First-principles data

crystal; space group; system; lab value; functional; remark; result
Na3Ca2BiO6; Fddd; -; a = 6.704, b = 9.625, c = 19.947 Å (294 K, diffraction, on the paper's own axes); r²SCAN; -; "a 6.698 Å; lattice constant b 9.605 Å; c lattice constant 19.97 Å"
Pb7S3Se3Te; P1, no. 1; Te_Se (q = 0) defect (site 3 of 3), 28 atoms per supercell, pure elements as reference; -; LDA; doubtful: it includes the strain energy of another functional's geometry; ΔEf 0.2 eV
Zn6Mg2S5Se3; P3m1, no. 156; Al_Zn defect (site 3 of 6), 1/18 substitution; -; r²SCAN; -; substitution energy E_sub 1.3 eV
zirconium niobium bismuth antimonide (Zr2Nb2BiSb); Cmcm, no. 63; -; -; PET-OMat-S (machine-learned potential); -; "G_Hill 24.48 GPa; Hill-averaged Young's modulus 68.54 GPa; maximum zone-centre vibrational frequency of the computational cell 239.8 cm⁻¹; alloy formation enthalpy from the I4/mmm parent compounds ZrNbSb and ZrNbBi 10.90 meV/atom; Hill-averaged Poisson ratio 0.400; isotropic aggregate VP 4.094 km s⁻¹"
lead tin sulfide (Pb2SnS3); Imm2, no. 44; (100) surface plane, film thickness 8.3 Å; -; PBEsol; -; ionization energy 4.6 eV
Hf3Ti4N7; I4mm; C substituting for N (site 1 of 7), 7.14% C; -; r²SCAN; -; "a 3.105 Å; c lattice constant 30.72 Å; average distance from the impurity site to the 6 nearest atoms 2.140 Å; volume change per atom 0.451 %"
MgBa2SO6; Fm-3m, no. 225; (110) surface plane, film thickness 11.0 Å; -; PET-MAD-S 1.6+D3(BJ) (machine-learned potential); -; surface energy γ 1.5 J/m^2
strontium calcium oxide (SrCa5O6); C2/m, no. 12; (010) surface plane, film thickness 15.4 Å; -; PBEsol; -; ionization energy 3.7 eV
Ca-Sn compound CaSn2; R-3m, no. 166; In_Sn defect (6-fold site), 1/16 substitution; -; rev-vdW-DF2; -; substitution energy E_sub -0.1 eV
HfZrCuSi4; Cmcm; (001) surface, 5.5 Å film; -; MACE-MPA-0 (machine-learned potential); -; surface energy γ 1.8 J/m^2
Ti2Ge; I4/mcm; (101) surface, 7.8 Å film; -; r²SCAN; -; density of states N(E) averaged over approximately EF ± 0.2 eV 0.820 states/eV per atom
MnB2GeO6; R-3, no. 148; Cd_B defect, 1/8 substitution; -; r2SCAN+rVV10; -; substitution energy E_sub 6.5 eV